Calculated properties

* monoclinic Cs$_{2}$CAs$_{2}$ (C2/m): HSE06 hybrid DFT D$_{calc}$ 3.433 g/cc, avg. NN distance r$_{NN}$ 2.399 Å, lattice constant a 7.704 Å, cell length b 7.604 Å, unit-cell parameter c 7.378 Å, cell angle beta (conventional cell) 106.8 deg
* orthorhombic GaAu$_{3}$Ce$_{2}$La$_{2}$ (Pmm2), 1/1 superlattice: DFT (PBEsol) D$_{calc}$ 9.883 g/cc, avg. NN distance r$_{NN}$ 3.020 Å, lattice constant a 3.858 Å, cell length b 4.633 Å, unit-cell parameter c 11.46 Å, mean La–neighbor distance (7 nearest neighbors) 3.150 Å
* hcp In: r2SCAN meta-GGA D$_{calc}$ 7.185 g/cc, mean In–neighbor distance (12 nearest neighbors) 3.349 Å; vs experiment: In (face-centred tetragonal, I4/mmm): density 7.3 g/cm³ (293 K)
* trigonal ordered Mo$_{0.5}$W$_{0.5}$Al$_{5}$ (P312), 1/1 superlattice: r2SCAN meta-GGA D$_{calc}$ 5.030 g/cc, avg. NN distance r$_{NN}$ 2.736 Å, lattice constant a 4.871 Å, unit-cell parameter c 8.832 Å, mean W–neighbor distance (12 nearest neighbors) 2.774 Å, mean Mo–neighbor distance (12 nearest neighbors) 2.773 Å
* monoclinic Ir$_{2}$V (C2/m): r2SCAN meta-GGA D$_{calc}$ 17.44 g/cc, avg. NN distance r$_{NN}$ 2.611 Å, lattice constant a 9.819 Å, cell length b 2.715 Å, unit-cell parameter c 6.445 Å, cell angle beta (conventional cell) 105.2 deg
* cubic AlV$_{4}$W (F$\bar{4}$3m): r2SCAN meta-GGA D$_{calc}$ 8.201 g/cc, avg. NN distance r$_{NN}$ 2.583 Å, lattice constant a 6.951 Å, mean V–neighbor distance (6 nearest neighbors) 2.457 Å
* orthorhombic Zn$_{2}$AuCdY$_{4}$ (Pmm2), 1/1 superlattice: r2SCAN meta-GGA D$_{calc}$ 7.017 g/cc, avg. NN distance r$_{NN}$ 3.084 Å, lattice constant a 3.625 Å, cell length b 5.104 Å, unit-cell parameter c 10.18 Å, mean Au–neighbor distance (8 nearest neighbors) 3.120 Å
* orthorhombic Pt$_{3}$Zn$_{3}$Ta$_{2}$ (Pmm2), 1/1 superlattice: r2SCAN meta-GGA D$_{calc}$ 15.43 g/cc, avg. NN distance r$_{NN}$ 2.687 Å, lattice constant a 2.858 Å, cell length b 9.062 Å, unit-cell parameter c 4.750 Å, mean Zn–neighbor distance (12 nearest neighbors) 2.796 Å
* Ta4ReWCr2 (Pmm2): r2SCAN meta-GGA D$_{calc}$ 15.92 g/cc, avg. NN distance r$_{NN}$ 2.679 Å, lattice constant a 3.151 Å, cell length b 4.480 Å, unit-cell parameter c 8.850 Å, mean Cr–neighbor distance (8 nearest neighbors) 2.703 Å
* Sc2Ni8ZnAu (P-4m2), 2 + 2 superlattice: r2SCAN meta-GGA D$_{calc}$ 8.972 g/cc, avg. NN distance r$_{NN}$ 2.494 Å, lattice constant a 4.754 Å, unit-cell parameter c 13.46 Å, mean Zn–neighbor distance (16 nearest neighbors) 2.808 Å, mean Au–neighbor distance (16 nearest neighbors) 2.829 Å
* tetragonal AgCeOS (P4/nmm): DFT (PBEsol) D$_{calc}$ 7.205 g/cc, avg. NN distance r$_{NN}$ 2.495 Å, lattice constant a 3.921 Å, unit-cell parameter c 8.877 Å, mean Ag–neighbor distance (4 nearest neighbors) 2.672 Å
* tetragonal Fe$_{3}$MnZr$_{2}$Hf$_{2}$ (P4mm), 2/2 superlattice: DFT (PBEsol) D$_{calc}$ 10.46 g/cc, avg. NN distance r$_{NN}$ 2.685 Å, lattice constant a 3.115 Å, unit-cell parameter c 12.47 Å, mean Hf–neighbor distance (8 nearest neighbors) 2.693 Å, mean Zr–neighbor distance (8 nearest neighbors) 2.704 Å
* orthorhombic Ga$_{4}$Se$_{4}$TeS (Pmm2), 2/2 superlattice: r2SCAN meta-GGA D$_{calc}$ 4.423 g/cc, avg. NN distance r$_{NN}$ 2.383 Å, lattice constant a 7.161 Å, cell length b 7.165 Å, unit-cell parameter c 11.04 Å, mean Te–neighbor distance (2 nearest neighbors) 2.552 Å
* tetragonal Sn$_{2}$AuPdCu$_{2}$ (P4/nmm), 2/2 superlattice: r2SCAN meta-GGA D$_{calc}$ 10.68 g/cc, avg. NN distance r$_{NN}$ 2.661 Å, lattice constant a 3.977 Å, unit-cell parameter c 13.13 Å, mean Au–neighbor distance (9 nearest neighbors) 2.748 Å, mean Pd–neighbor distance (9 nearest neighbors) 2.722 Å
* monoclinic Al$_{2}$GaInSb$_{2}$As$_{2}$ (P2), 1/1 superlattice: r2SCAN meta-GGA D$_{calc}$ 5.933 g/cc, avg. NN distance r$_{NN}$ 2.668 Å, lattice constant a 3.141 Å, cell length b 7.552 Å, unit-cell parameter c 7.455 Å, cell angle beta (conventional cell) 90.02 deg
* AlB2-type ZrB$_{2}$ (P6/mmm): r2SCAN meta-GGA D$_{calc}$ 6.073 g/cc, avg. NN distance r$_{NN}$ 2.069 Å, lattice constant a 3.168 Å, unit-cell parameter c 3.551 Å, mean Zr–neighbor distance (12 nearest neighbors) 2.549 Å; vs experiment: density 6.1 g/cm³ (theoretical density), a = 3.169, c = 3.53 Å
* tetragonal NiSiGe (P4/mmm), 2/2 superlattice: r2SCAN meta-GGA D$_{calc}$ 6.227 g/cc, avg. NN distance r$_{NN}$ 2.374 Å, lattice constant a 3.898 Å, unit-cell parameter c 11.19 Å, mean Si–neighbor distance (4 nearest neighbors) 2.330 Å, mean Ge–neighbor distance (4 nearest neighbors) 2.472 Å
* tetragonal Co$_{2}$LaBC (I4mm): DFT (PBEsol) D$_{calc}$ 7.556 g/cc, avg. NN distance r$_{NN}$ 2.135 Å, lattice constant a 3.430 Å, unit-cell parameter c 10.45 Å, mean La–neighbor distance (22 nearest neighbors) 3.156 Å
* RuPtCoNi2Al3 (R3m, no. 160), superlattice period 1 + 1: DFT (PBEsol) D$_{calc}$ 9.217 g/cc, avg. NN distance r$_{NN}$ 2.488 Å, lattice constant a 4.117 Å, unit-cell parameter c 20.38 Å, mean Ru–neighbor distance (8 nearest neighbors) 2.496 Å, mean Pt–neighbor distance (8 nearest neighbors) 2.565 Å
* monoclinic Co$_{2}$Ti$_{4}$ScY (Pm), 1/1 superlattice: r2SCAN meta-GGA D$_{calc}$ 5.159 g/cc, avg. NN distance r$_{NN}$ 2.477 Å, lattice constant a 5.974 Å, cell length b 3.134 Å, unit-cell parameter c 7.755 Å, cell angle beta (conventional cell) 100.7 deg
* monoclinic SbTeSe (C2/m): DFT (PBEsol) D$_{calc}$ 5.782 g/cc, avg. NN distance r$_{NN}$ 2.670 Å, lattice constant a 16.21 Å, cell length b 4.184 Å, unit-cell parameter c 5.914 Å, cell angle beta (conventional cell) 109.9 deg
* zircon-type TiSiO$_{4}$: HSE06 hybrid DFT D$_{calc}$ 4.033 g/cc, avg. NN distance r$_{NN}$ 1.675 Å, lattice constant a 6.257 Å, unit-cell parameter c 5.887 Å, mean Ti–neighbor distance (8 nearest neighbors) 2.090 Å
* trigonal NiPt$_{2}$PdSiGe (P3m1), 4/4 superlattice: r2SCAN meta-GGA D$_{calc}$ 12.37 g/cc, avg. NN distance r$_{NN}$ 2.421 Å, lattice constant a 3.954 Å, unit-cell parameter c 26.01 Å, mean Ge–neighbor distance (7 nearest neighbors) 2.467 Å, mean Si–neighbor distance (7 nearest neighbors) 2.422 Å
* Nb2V2CrMoAl2 (Pm, no. 6), superlattice period 1 + 1: r2SCAN meta-GGA (remark: doubtful) D$_{calc}$ 6.674 g/cc, avg. NN distance r$_{NN}$ 2.520 Å, lattice constant a 4.919 Å, cell length b 4.988 Å, unit-cell parameter c 4.965 Å, cell angle beta (conventional cell) 90.41 deg